First-principles data

* HfTiVN3 (P3m1): DFT-LDA atomic volume 9.5 Å³/atom
* CSi5 (P3m1): PET-MAD-S 1.6 (machine-learned potential) atomic volume 16.7 Å³/atom
* Ti2PtPdSi4 (Pm), -3.6% (100) biaxial strain: MACE-MPA-0 (machine-learned potential) (remark: doubtful: it relaxed to a cell whose proportions differ from the given one's by over 8%) atomic volume 15.5 Å³/atom
* spinel CdCr2Se4 (Fd-3m), +2% uniaxial strain along [111]: CHGNet 0.3.0 (machine-learned potential) atomic volume 23.0 Å³/atom [measured: unstrained CdCr2Se4 (Fd-3m): volume 22.07 Å³/atom (diffraction)]
* HfZrCl8 (P2): optB88-vdW atomic volume 26.6 Å³/atom
* W2MoSi6 (Fmmm), +0.8% uniaxial strain along [010]: GGA-PBE atomic volume 13.7 Å³/atom
* TiTa2Pd5Ni4 (I4/mmm): GGA-PBE atomic volume 14.0 Å³/atom
* B1 HfN, +2.4% (001) biaxial strain: GGA-PBEsol atomic volume 11.8 Å³/atom [measured: unstrained HfN (Fm-3m): volume 11.53 Å³/atom (diffraction)]